Calculated properties

Cu4Br3Cl (P-43m) was studied in PBEsol, where its longitudinal sound velocity vl (polycrystalline) equals 3.696 km/s, its transverse sound velocity vt of the polycrystalline aggregate equals 1.489 km/s and its Debye temperature from elastic wave velocities equals 182.0 K.
Within PBE, zinc-blende InP (F-43m) is found to have a bulk modulus of 60 GPa. Experimentally, it has a bulk modulus of 71 GPa (from measured elastic constants).
VZrC2 (P-6m2) was studied in PBEsol, where its density of states N(E) averaged over approximately EF ± 0.2 eV equals 0.350 states/eV per atom, its mean Fermi speed equals 4.116 10⁵ m/s, its GH equals 73.56 GPa, its Young's modulus (Voigt–Reuss–Hill average) equals 197.1 GPa, its stiffness matrix element C11 equals 265.0 GPa and its stiffness matrix element C12 equals 221.8 GPa.
Within PBEsol, Zn2SSe (P-4m2, tetragonal) (+4.5% (001) biaxial strain, out-of-plane dimension fixed) (remark: doubtful) is found to have a mean high-frequency relative permittivity of 6.992 and a direction-averaged n(0) of 2.644.
Within PBE, B1 tantalum(IV) carbide (external pressure of 6 GPa) is found to have a density of states N(E) averaged over approximately EF ± 0.2 eV of 0.309 states/eV per atom and a mean Fermi speed of 9.813 10⁵ m/s.
In2AlN3 (I-4m2) was studied in HSE06@PBE, where its calculated direct band gap equals 1.499 eV.
Within PBEsol, LaRu2P2 (I4/mmm, tetragonal) is found to have a density of states N(E) averaged over approximately EF ± 0.2 eV of 0.494 states/eV per atom, an isotropically averaged Drude plasma energy of 4.465 eV, a basal-plane Drude plasma energy ħω_p of 3.729 eV, an intraband plasma energy for polarisation parallel to the c axis of 5.657 eV, an orientationally averaged ρλ figure of merit of 13.47 10⁻¹⁶ Ω m² and an in-plane ρλ product of 19.51 10⁻¹⁶ Ω m².
Within PBEsol, Ca3PbTe4 (Pm-3m, cubic) is found to have an enthalpy of formation of -1.32 eV per atom.